Calculated properties

[r²SCAN+U] KNiCoF₆ (potassium nickel cobalt fluoride) (space group P4/nmm, #129): density = 3.71 g/cm^3, signed distance to the hull of all other phases (positive above) = 47 meV atom⁻¹
[r2SCAN meta-GGA] Fe-Pd-Cu compound FePd₂Cu (space group I4/mmm, #139): maximum magnetic moment on an individual atom = 3.45 Bohr magnetons, magnetisation μ_0M = 0.85 T, absolute value of the spin polarization at E_F = 46 %, energy change from FM to the most stable non-FM ordering = 80 meV per magnetic atom
[DFT (PBE)] Ti₄P₃ (titanium phosphide) (space group I4̄3d, #220): density = 4.62 g/cm^3, signed distance to the hull of all other phases (positive above) = 21 meV atom⁻¹, cohesive energy (E_coh) = 5.69 eV per atom, electronic density of states at the Fermi level N(E_F) = 0.67 per eV per atom; vs measured: density 4.615 g/cm³ (X-ray)
[DFT (PBE)] EuAu2In (space group Fm-3m): net spin moment = 0.00 Bohr magnetons per atom
[r²SCAN+D4] AuCl (space group P21/m): density = 7.72 g/cm^3, signed distance to the hull of all other phases (positive above) = 32 meV atom⁻¹; vs measured: AuCl (I41/amd): density 7.6 g/cm³
[r2SCAN meta-GGA] sodium manganese(III) oxide (NaMnO₂) (space group I4₁/amd, #141): net spin moment = 0.00 Bohr magnetons per atom
[r²SCANh] SrCd₂P₂ (strontium cadmium phosphide) (space group P3̄m1, #164): calculated smallest direct band-gap energy E_g,dir = 1.68 eV, density = 5.20 g/cm^3, signed distance to the hull of all other phases (positive above) = -106 meV atom⁻¹; vs measured: band gap 1.29 eV (a direct gap, at 298 K, by photoluminescence, on a powder)
[r2SCAN meta-GGA] ScMnC₂ (scandium manganese carbide) (space group P6₃/mmc, #194): net spin moment = 0.00 Bohr magnetons per atom
[r²SCAN+rVV10] BaSiO3 (space group P212121): calculated smallest direct band-gap energy E_g,dir = 5.47 eV
[r²SCAN+U] CsNiO₂ (cesium nickel oxide) (space group I4̄2d, #122): net spin moment = 0.00 Bohr magnetons per atom
[r2SCAN meta-GGA] LiFeCr₄S₈ (lithium iron chromium sulfide) (space group F4̄3m, #216): net spin moment = 0.50 Bohr magnetons per atom
[DFT (PBE)] dipotassium sulfate (K₂SO₄) (space group P6₃mc, #186): net spin moment = 0.00 Bohr magnetons per atom
[GLLB-SC] K-Mg-Sn compound K₂MgSn (space group Cmcm, #63): calculated difference between the direct and fundamental band gaps (GLLB-SC) = 0.25 eV
[r2SCAN meta-GGA] LiGa(PO4)F (space group P-1): net spin moment = 0.00 Bohr magnetons per atom
[r2SCAN meta-GGA] CaMgN₂ (calcium magnesium nitride) (space group P6₃/mmc, #194): atomic volume = 12.2 Å^3/atom
[r2SCAN meta-GGA] ScNi3Be2 (space group P6/mmm): net spin moment = 0.00 Bohr magnetons per atom